First-principles data

HSE gives Sr on Zn's site in zinc-blende ZnS (F-43m) a distance from the Sr atom to its nearest neighbour, S (charge +1) of 2.72 Å, a displacement of the Sr atom from the lattice site (charge +1) of 0.79 Å, a distance from the Sr atom to its nearest neighbour, S (charge 0) of 2.67 Å and a displacement of the Sr atom from the lattice site (charge 0) of 0.11 Å.

r2SCAN on r2SCAN+rVV10 geometries gives the adsorbed product of the step O-H* + SiH2(NEt2)2 → O-SiH2(NEt2)* + HNEt2 on chlorinated α-Al2O3(0001) surface with 5.1 nm⁻² terminal Cl and 5.1 nm⁻² bridging OH (coverage 0.73 × 10¹⁴ cm⁻²) (remark: the product may have lower forms) a shift of the vacuum level by the adsorbate (relative to the adsorbate-free surface) of -0.64 eV.

r2SCAN+rVV10 predicts that a surface O atom (bonded to H and Si, and to B of the adsorbate; donating an H bond to O; 0.2 Å below the adsorbate-free surface's top heavy atom) beside intact adsorbed BH3 on α-quartz SiO2(0001) surface at a geminal hydroxyl coverage of 9.7 nm⁻² (coverage 0.70 × 10¹⁴ cm⁻²) has a bond length O-H of 1.01 Å, a bond length O-Si of 1.65 Å, a bond length O-B (to the adsorbate) of 1.63 Å and a hydrogen-bond length from H to its acceptor (donated to O) of 1.58 Å.

r2SCAN with semicore states predicts that a Zn atom (bonded to 4 O at 1.87 to 2.06 Å) in amorphous oxide with a metal composition of In:Ga:Zn = 3:1:1 (sample 5, generated by quenching, no defect introduced) (remark: such values missed their lab check; a learned potential made the glass) has a quadrupole coupling C_Q of ⁶⁷Zn of 31.2 MHz.

PBEsol ΔSCF on r2SCAN+rVV10 geometries predicts that a Cl atom (bonded to B, and to Hf of the surface; Cl-B 1.87 Å, Cl-surface Hf 3.00 Å) of intact adsorbed BCl3 on amorphous HfO2 surface with F at an areal density of 6.7 atoms/nm² (coverage 0.84 × 10¹⁴ cm⁻²) (remark: its lab check passed, but had no case like this; one small patch, and a learned potential made the glass; the surface is metastable, as it has a lower form) has a core-level Cl 2p3/2 binding energy (from the vacuum level of the adsorbate-free surface, calibrated to one measured line) of 204.81 eV.

HSE06-D3//r2SCAN+rVV10 predicts that AsH3 adsorbate on bixbyite Y2O3(111) bearing 3.1 bridging F per nm² from fluorination (adsorbed as the whole molecule, 0.52 per square nanometre) (remark: not checked against measurements) has an adsorption energy (negative if bound) of -0.68 eV.

HSE06-D3(BJ)//r2SCAN+rVV10 predicts that the etch step (*N)2(*NH)SiH + HF(g) + NH3(g) → (*N)(*NH)SiHF + *NH + NH3(g) (HF breaking the Si-N back bond (to *N), with NH3 as the proton's relay) on β-Si3N4(0001) with 6.0 Si-H and 6.0 NH per nm² (1.50 nm² cell) (remark: r2SCAN+rVV10 missed its lab check on barriers) has an activation barrier (from the adsorbed state) of 1.16 eV, a transition-state energy (relative to the separated reactants) of 0.07 eV and a reverse barrier (from the adsorbed products) of 0.33 eV.

HSE predicts that a substitutional Sn impurity at the Zn site in ZnTe (zinc telluride) (F-43m, cubic) (spin magnetic moments of 1 and 0 μB in charge states +1 and 0, respectively) (remark: such barriers missed their lab check, and real ones can be far lower) has a classical capture barrier from the configuration-coordinate curves (electron capture at charge +1) of 0.79 eV, a Marcus capture barrier (electron capture at charge +1) of 0.79 eV, a classical capture barrier from the configuration-coordinate curves (hole capture at charge 0) of 0.79 eV and a Marcus capture barrier (hole capture at charge 0) of 0.57 eV.

LAK on r2SCAN geometries gives an O atom (neighbours Zn at 2.05 Å (which has 4 O), In at 2.10 Å (5 O), In at 2.22 Å (7 O), In at 2.24 Å (5 O); 3.9 Å from the defect) at an O vacancy holding one H (charge +1; as H on metal; the missing O was bonded to 4 In and 1 Zn; nearest metals Zn at 2.1 Å, In at 2.3 Å, In at 2.3 Å, In at 2.5 Å and In at 2.7 Å) in amorphous indium-zinc oxide (2:1 In:Zn) (remark: such values missed their lab check; a learned potential made the glass) a quadrupole coupling C_Q of ¹⁷O of 0.89 MHz and a field-gradient asymmetry η of 0.63.

RPBE on r2SCAN geometries predicts that Os diffusing interstitially in TaN (tantalum nitride) (P-62m, hexagonal) (remark: not checked against measurements; may not be converged with the cell's size) has a solution energy at the highest saddle (against bulk Os) of 10.94 eV.

LDA on r2SCAN+rVV10 geometries predicts that a shorted capacitor of polar (Pca21) ZrO2 (001) between CoAl(110) electrodes (8 cation planes thick, CsCl-type CoAl strained to fit the film, abrupt single-domain model, polarization counted from cubic fluorite) (remark: the same calculation in HSE06 missed its lab check; the electrode is strained by up to 6.5%; sensitive to spin) has an electron barrier (interface that the polarization points away from) of 0.86 eV, an electron barrier (interface that the polarization points toward) of 1.91 eV and a hole barrier (interface that the polarization points toward) of 1.91 eV.

all-electron r2SCAN ΔSCF on r2SCAN+rVV10 geometries gives a C atom (bonded to 3 H and Al; one of 2 alike) of gaseous hydridodimethylaluminium (AlHMe2) (gas phase, single molecule) (remark: its lab check passed, but lacked some of these elements) a core-level C 1s binding-energy shift (relative to C bonded to 4 H in gaseous CH4) of -1.19 eV.

LAK on r2SCAN geometries gives a Zn atom (bonded to 4 O at 1.88 to 2.11 Å) in amorphous indium-zinc oxide (1:1 In:Zn) (sample 7, generated by quenching, no defect introduced) (remark: such values missed their lab check; a learned potential made the glass) a quadrupole coupling C_Q of ⁶⁷Zn of -26.5 MHz.

GGA-PBEsol gives N migration by the interstitial mechanism in ZrSiO4 (I41/amd) (path: the lowest for long-range travel, charge +3) (remark: not checked against measurements) a migration barrier of 2.36 eV, a migration volume (positive if pressure raises the barrier) of 1.7 Å³, a slope of the migration barrier with tensile biaxial strain in the (001) plane of 24 meV/%, a slope of the migration barrier with tensile strain under uniaxial stress along [100] (minimum over orientations) of -21 meV/% and a slope of the migration barrier with tensile strain under uniaxial stress along [100] (maximum over orientations) of 43 meV/%.

DD-PBE0 on HSE06 geometries gives a Zn–Ga defect pair (Zn_{In}–Ga_{In}) in bixbyite indium oxide (Ia-3, cubic) (charge 0, spin 1/2, on the In site with 6 O at a mean 2.18 Å and the In site with 6 O at a mean 2.19 Å, about C1 symmetry, nucleus: In with 6 O at 2.13 to 2.31 Å, 2.31 Å from the atom with the most spin) (remark: a lower, rearranged state exists) a quadrupole coupling eQVzz/h of ¹¹⁵In of 179 MHz and a net spin on the atom (in its Voronoi cell) of -0.005 electrons.

r²SCAN gives Au diffusing by the vacancy mechanism in Ni2Al3 (P-3m1, trigonal) (substituting for Al, as a complex with a vacant Al site) (remark: not checked against measurements; the host rearranges differently round the pair and the lone vacancy; in the lowest pair an atom of Ni has filled the Al vacancy and left its own site empty) a solute-vacancy binding energy (positive if they attract) of 0.23 eV.

LAK on r2SCAN geometries predicts that an O atom (neighbours Ga at 1.85 Å (which has 4 O), Ga at 1.91 Å (4 O), In at 2.32 Å (6 O); 3.11 Å from the defect) at an O vacancy with one H 4.1 Å away (charge 0; as H on metal; the missing O was bonded to 1 In and 2 Ga; the metals nearest to the vacant site are In at 1.7 Å, Ga at 2.3 Å, Zn at 2.3 Å, Zn at 3.8 Å and Ga at 3.8 Å) in amorphous InGaZnO4 with a low mass density of 4.75 g cm⁻³ (remark: a learned potential made the glass; this form is never the stable one in HSE06) has a net s spin on the atom (in its PAW sphere) of 0.008 electrons and a net p spin on the atom (in its PAW sphere) of 0.057 electrons.

LC-ωPBE-D3(BJ)/SMD//B3LYP-D4 predicts that the oxidation of the Si-H bond of SiH-H on an edge of an H-saturated ten-atom Si cage, a cluster model of the (100) silicon face, by H2O2 in aqueous NH3 (multi-step oxidation pathway, 3 extra explicit waters, 1 mol L⁻¹ pre-associated etchant) (remark: this method missed its lab check) has a Gibbs energy of the reactant complex relative to the separated reactants (25 °C) of 27.6 kJ/mol, a Gibbs energy of the first transition state relative to the separated reactants (Si-O forms, 25 °C) of 66.1 kJ/mol, a Gibbs energy of the intermediate relative to the separated reactants (adduct, 25 °C) of 59.9 kJ/mol, a Gibbs energy of the second transition state relative to the separated reactants (H-O forms, Si-H breaks, O-O breaks and H transfer, 25 °C) of 131.4 kJ/mol and a Gibbs energy of the product complex relative to the separated reactants (25 °C) of -391.6 kJ/mol.

r2SCAN on HSE06 geometries gives a substitutional Co impurity at the Ti site in anatase (titanium dioxide) (charge -1, spin 2, about Cs symmetry, nucleus: Ti with 6 O at 1.92 to 1.99 Å, 3.7 Å from the atom with the most spin) a net spin on the atom (in its Voronoi cell) of 0.026 electrons.

r2SCAN ΔSCF on r2SCAN+rVV10 geometries gives a C atom (bonded to 3 H and C) of intact adsorbed Pt(MeCp)Me3 on pristine W(110) (coverage 0.88 × 10¹⁴ cm⁻²) (remark: not checked against measurements; partly dissociated, with a bond stretched by over 18%; at best metastable, as a reacted form is lower) a core-level C 1s binding-energy shift (relative to C bonded to 3 H and C in gaseous Pt(MeCp)Me3, after adding the adsorbate-free surface's work function) of -1.04 eV, an initial-state part of the C 1s shift (relative to C bonded to 3 H and C in gaseous Pt(MeCp)Me3, after adding the adsorbate-free surface's work function) of 1.36 eV and a final-state (screening) part of the C 1s shift (relative to C bonded to 3 H and C in gaseous Pt(MeCp)Me3, after adding the adsorbate-free surface's work function) of -2.40 eV.

DD-PBE0 on HSE06 geometries predicts that a vacancy–S defect pair (Va_{Si}–S_{C}) in 4H-silicon carbide (4H polytype, charge -1, spin 1/2, on the hexagonal site of C and the quasi-cubic site of Si, about C1 symmetry, nucleus: Si with 4 C at 1.84 to 1.89 Å, 1.84 Å from the atom with the most spin) (remark: the isotropic part lacks core polarization) has an isotropic ²⁹Si hyperfine coupling a of 30.4 MHz and an axial ²⁹Si hyperfine coupling b (A∥ = a + 2b) of 0.74 MHz.

HSE06-D3(BJ) on r2SCAN+rVV10 geometries predicts that a parallel bilayer of CdBr2 midway between AbC AbC and AbC BcA stacking (stacking sequence read from the bottom up, capital letters denote anions) (remark: not checked against measurements; sensitive to the layer spacing, which this method didn't relax) has an energy relative to AbC AbC stacking of 18.22 meV per unit cell.

TASK predicts that a V_N–O complex near the Si(001)/Si2N2O interface (0.2 Å from interface 1 on the Si side) (remark: one site in one model; one charge is only metastable; includes a wider rearrangement of the stack; the same calculation in HSE06 missed its lab check) has a transition level above valence band of Si (0/-1) of 1.01 eV.

HISS gives a Si dangling bond (backed by two Si and one O) with added NH2 near the interface of HfO2/SiO2 on Si(001) (in the silicon layer, 0.5 Å away from interface 4 with SiO2, bottom (001) face) (remark: one site in one model; the site was built around H, so may be tight; a lower structure may be missing; its depth differs with its charge; not checked against measurements) a passivation reaction energy (negative if exothermic) exchanging atoms with N2 molecules and H2 molecules (Fermi level at mid-gap of Si) of -3.02 eV and a passivation reaction energy (negative if exothermic) from NH3, releasing 1/2 H2 (Fermi level at mid-gap of Si) of -1.79 eV.

r2SCAN ΔSCF on HSE06 geometries predicts that an Al atom (bonded to 4 O at 1.73 to 1.82 Å; 3.2 Å from the defect's centre; 1.6 Å into the amorphous Al2O3 from the interface at the Ga face (0001) of GaN) at an O vacancy with added H (charge +3; 2.7 Å into the amorphous Al2O3 from the interface at the Ga face (0001) of GaN) in a stack of GaN(0001)–Al2O3 interface structure (remark: atoms' shifts narrowly missed their lab check; one small model of the interface; the glass has partly ordered; includes a wider rearrangement of the stack; atoms move off their sites; the passivant doesn't stay bonded at the defect; the frozen core made Al's shifts 12% off in test molecules) has a core-level Al 2p binding-energy shift (relative to the same atom without the defect) of 0.79 eV.

transition-state theory on rev-vdW-DF2//r2SCAN+rVV10 predicts that the reaction PHC(CH3)3* → PH* + H* + CH2C(CH3)2(g) (β-hydride elimination; the group's β H atom goes to a surface As atom that is three or more bonds from its site) at two bonded surface atoms (Ga-PHC(CH3)3 and As-H) on otherwise clean GaAs(110) surface (1.35 nm² simulation cell) (remark: not checked against measurements; a higher saddle may lie on the way; this method's largest rise lies between other states) has a log10 of the rate constant of crossing the barrier in s⁻¹ (400 °C) of -1.6, a log10 of the rate constant of crossing the barrier in s⁻¹ (550 °C) of 1.2 and a log10 of the rate constant of crossing the barrier in s⁻¹ (700 °C) of 3.2.

PBEsol on rescaled r2SCAN geometries gives a single B atom inserted into amorphous Ti60Ni40 (avg. over cells, w/o ZPE) (remark: not checked against measurements; a site's energy may be too low, if the glass itself settled; a most stable site has a host atom moved to another place, and a lower one may have been missed; the chain of hops may not join up in DFT; a learned potential made the glass) an activation energy of diffusion of 1.76 eV.

As measured, the (111) surface of Pb (Fm-3m) has a work function of 3.8 eV ((111) face, 78 K, constant-current STS of field emission resonances). r²SCAN gives the (1 1 1) facet of Pb (lead) (Fm-3m, cubic) (17.3 Å slab model cut between planes separated by 2.88 Å, atomic positions optimized in a (1×1) cell) a work function of 3.90 eV.

r2SCAN+rVV10 gives perovskite BaZrO3 with 1 Ba replaced by Zn in a supercell of 8 formula units (stress-free P1 structure) (remark: not checked against measurements) a largest displacement of O from its ideal site of 0.63 Å.

PBEsol on HSE06 geometries predicts that Pd on Ga's site in wurtzite GaN (P63mc) (charge -1, spin 1, about Cs symmetry, nucleus: Ga with 4 N at 1.91 to 1.97 Å, 3.2 Å from the atom with the most spin, mean of 2 alike) (remark: the isotropic part lacks core polarization) has an isotropic ⁶⁹Ga hyperfine coupling a of -12.6 MHz and an axial ⁶⁹Ga hyperfine coupling b (A∥ = a + 2b) of -0.78 MHz.

DD-PBE0 on r2SCAN geometries gives an extra Sn atom in silicon-rich hydrogenated amorphous silicon nitride (SiN:H) with 13% H (Fermi level at mid-gap) (remark: not checked against measurements; the glass is a bond-switching model; no lower charge was tried) a most stable charge state of 0.00 e.

GGA-PBEsol gives antipolar orthorhombic Pbca HfO2 with 3.12% uncompensated O vacancies on the O sites (pseudomorphic to the polar phase's (111) plane biaxially strained by +2%, adopting its own minimum-energy orientation, Hf32O62 cell) (remark: not checked against measurements) an energy relative to the polar Pca21 film of -9.1 meV per formula unit.